Calculated properties

## NbCu4 (I4/m)
DFT-HSE06 results
atomic volume: 13.1 Å³ per atom

## Bi2O2Se (I4/mmm)
DFT-r2SCAN results
atomic volume: 18.7 Å³ per atom
measured: volume 18.49 Å³/atom (diffraction)

## Li2CdThTe4 (P2/m)
DFT-HSE06 results
atomic volume: 29.0 Å³ per atom

## VCo3Al2 (P4/mmm), uniaxially strained by -1.2% along [001]
DFT-r2SCAN results
atomic volume: 11.6 Å³ per atom

## AlNbO4 (F-43m), under an applied pressure of 2 GPa
DFT-PBEsol results
atomic volume: 23.2 Å³ per atom

## CuSn2 (Fm-3m)
DFT (LDA) results
atomic volume: 21.3 Å³ per atom

## AgAl3As2Te2 (P-4m2)
DFT-PBEsol results
atomic volume: 26.2 Å³ per atom

## TiGaSi (Cmcm), under an applied pressure of 12 GPa
HISS results
atomic volume: 13.6 Å³ per atom

## zircon-type TiSiO4
DFT-PBEsol results
atomic volume: 9.7 Å³ per atom

## BaSr2MgSi2O8 (P-3m1)
SevenNet-l3i5 (machine-learned potential) results
atomic volume: 13.6 Å³ per atom

## B2NP (P-4m2), -1% biaxial strain in the (001) plane
WC results
atomic volume: 8.5 Å³ per atom

## GeSiS2Se2 (C2)
DFT (LDA) results
atomic volume: 23.2 Å³ per atom

## BSi2As (I-42d), +1% biaxial strain in the (100) plane
DFT-r2SCAN results
atomic volume: 16.5 Å³ per atom

## TaPd (P4/nmm)
LAK results
atomic volume: 17.2 Å³ per atom

## TaNbCN (Imm2)
rMS-RPBEl results
atomic volume: 11.1 Å³ per atom

## MgCdTe2 (P-4m2), biaxial ε∥ = +1.5%, (001) plane
r2SCAN+D3(BJ) results
atomic volume: 34.1 Å³ per atom

## CuPN2 (I-42d)
PET-OMat-S+D3(BJ) (machine-learned potential) results
atomic volume: 9.5 Å³ per atom

## AlIn3Se4 (Pm-3m)
r2SCAN+SOC results
atomic volume: 24.2 Å³ per atom

## InAl3As2Sb2 (Cm)
DFT (LDA) results
atomic volume: 26.5 Å³ per atom

## BaSbO3 (R-3)
SevenNet-0 (machine-learned potential) results
atomic volume: 15.7 Å³ per atom

## B27 TiSi
PET-OMAD-S (machine-learned potential) results
atomic volume: 14.5 Å³ per atom

## ZnPtAs (F-43m)
DFT-PBEsol results
atomic volume: 17.4 Å³ per atom

## LaRu (Pm-3m)
HSEsol+SOC results
atomic volume: 21.6 Å³ per atom

## TiPtNiAl (F-43m)
DFT-r2SCAN results
atomic volume: 13.9 Å³ per atom

## Ag2GeTe2S (Cmc21), at 2 GPa
GAM results
atomic volume: 29.4 Å³ per atom

## BaAu2P4 (Fddd), +2% biaxial strain in the (010) plane
HISS results
atomic volume: 23.7 Å³ per atom
measured: unstrained BaAu2P4 (Fddd): volume 22.54 Å³/atom (293 K, diffraction)

## TiSnS4 (P3m1), biaxial ε∥ = -3%, (0001) plane
r2SCAN+rVV10 results
atomic volume: 20.5 Å³ per atom

## ZrS2 (R-3m)
MACE-MPA-0+D3(BJ) (machine-learned potential) results
atomic volume: 22.7 Å³ per atom

## IrAlS (Pmn21)
MACE-MPA-0 (machine-learned potential) results
atomic volume: 16.5 Å³ per atom

## Zr3Cu4Ga2 (P-62m)
DFT (LDA) results
atomic volume: 15.2 Å³ per atom

## Na2AlGaS4 (I-42m)
DFT-r2SCAN results
atomic volume: 20.0 Å³ per atom

## Tl2Au2Se3S (Amm2), +1.2% uniaxial strain along [010]
DFT-HSE06 results
atomic volume: 28.0 Å³ per atom